With HSE, we obtain for ErFe₂Si₂ (space group I4/mmm, tetragonal) (ε_biax = -1% in the (001) plane) a net spin moment of 1.02 μ_B/atom.
With r2SCAN+SOC, we obtain for TaCo2Al (space group Fm-3m) a net spin moment of 0.50 μ_B/atom. As measured, TaCo2Al (Fm-3m) has a saturation moment per atom of 0.375 μB.